{"compound": "monoclinic V4CrO6", "space_group": "C2/m", "method": "r2SCAN+U", "remark": "the magnetic order is undecided", "net magnetic moment μ [μB per atom]": 0.00}
{"compound": "monoclinic Hf7Ge3O20", "space_group": "C2", "method": "r2SCAN", "volume [Å³ per atom]": 10.8}
{"compound": "MnF3", "space_group": "R-3", "method": "r2SCAN+U", "theoretical density [g/cm^3]": 3.48, "E_hull (compound itself excluded from the hull) [meV/atom]": 17, "experiment": "MnF3 (triclinic, distorted rhombohedral, P-1): density 3.66 g/cm³ (powder, X-ray diffraction)"}
{"compound": "orthorhombic PdRh2Si", "space_group": "Pnma", "method": "PBE", "bulk modulus [GPa]": 206}
{"compound": "TaMo2B3", "space_group": "Cmcm", "method": "PBE", "net magnetic moment μ [μB per atom]": 0.00}
{"compound": "orthorhombic Mn3LiO6", "space_group": "Pnnm", "method": "r2SCAN+U", "net magnetic moment μ [μB per atom]": 1.00}
{"compound": "monoclinic Cu2PbO2", "space_group": "C2/c", "method": "HSE06", "calculated energy gap [eV]": 1.49, "experiment": "band gap 1.7 eV (powder, optical measurement)"}
{"compound": "LiCo(SO4)2", "space_group": "C2/m", "system": "element: Li", "method": "PBE+U", "average binding energy of the Li atoms [eV per atom]": 5.32, "mean deinsertion voltage from the starting composition to the Li-free host [V]": 5.32, "(V_filled − V_empty)/V_empty for Li insertion [%]": -11.0}
{"compound": "tetragonal Tl4SiS4", "space_group": "P-42_1c", "method": "PBE", "theoretical density [g/cm^3]": 5.72, "E_hull (compound itself excluded from the hull) [meV/atom]": 14, "cohesive energy [eV per atom]": 3.29, "experiment": "Tl4SiS4 (monoclinic): density 6.59 g/cm³ (calculated from lattice parameters, X-ray)"}
{"compound": "hexagonal VKH3", "space_group": "P6_3/mmc", "method": "r2SCAN", "largest atom-resolved magnetic moment [μB]": 1.66, "saturation magnetic polarisation Js [T]": 0.00, "magnetic energy difference ΔE = E_other − EFM (lowest-energy other order) [meV per magnetic atom]": -341.7}
{"compound": "tetragonal MoTi4GeB2", "space_group": "I4/mcm", "method": "r2SCAN", "net magnetic moment μ [μB per atom]": 0.00}
{"compound": "half-Heusler SnPtTi", "method": "derived from r2SCAN and from the RPA on formation and cohesion (on PBE's orbitals)", "formation energy correction (RPA) [eV per atom]": 0.03}
{"compound": "tetragonal BiLuO4", "space_group": "I4_1/a", "method": "HSE06+D3", "net magnetic moment μ [μB per atom]": 0.00}
{"compound": "K4PtO4", "space_group": "C2/m", "method": "r2SCAN", "calculated energy gap [eV]": 0.31}
{"compound": "monoclinic Fe2Tl7F11", "space_group": "C2/m", "method": "r2SCAN+U", "formation enthalpy [eV per atom]": -2.09}
{"compound": "LiFeAs", "space_group": "P-62m", "method": "PBE", "largest atom-resolved magnetic moment [μB]": 2.21, "saturation magnetic polarisation Js [T]": 0.00, "absolute DOS spin polarization at EF [%]": 0.0, "magnetic energy difference ΔE = E_other − EFM (lowest-energy other order) [meV per magnetic atom]": -121}
{"compound": "K4Ni3F12", "space_group": "P4/mmm", "method": "r2SCAN+U", "formation enthalpy [eV per atom]": -2.54}
{"compound": "monoclinic Zr2SrN2Br4", "space_group": "P2_1/m", "method": "r2SCAN+rVV10", "volume [Å³ per atom]": 26.5}
{"compound": "orthorhombic Mn3Cs2O4", "space_group": "Ibam", "method": "r2SCAN+rVV10", "theoretical density [g/cm^3]": 5.29, "cohesive energy [eV per atom]": 4.38}
{"compound": "tetragonal CoLuC", "space_group": "P4_2/mmc", "method": "r2SCAN", "volume [Å³ per atom]": 14.3}
{"compound": "monoclinic monocalcium aluminate", "space_group": "P2/c", "method": "r2SCAN", "net magnetic moment μ [μB per atom]": 0.00}
{"compound": "orthorhombic W2CsO6", "space_group": "Imma", "method": "r2SCAN+U", "largest atom-resolved magnetic moment [μB]": 0.40, "saturation magnetic polarisation Js [T]": 0.08, "magnetic energy difference ΔE = E_other − EFM (lowest-energy other order) [meV per magnetic atom]": 3}
{"compound": "orthorhombic CuSiO2F2", "space_group": "Cmcm", "method": "r2SCAN+rVV10", "theoretical density [g/cm^3]": 3.84, "E_hull (compound itself excluded from the hull) [meV/atom]": 10, "cohesive energy [eV per atom]": 5.18}
{"compound": "monoclinic IrOF2", "space_group": "C2/c", "method": "r2SCAN", "volume [Å³ per atom]": 11.7}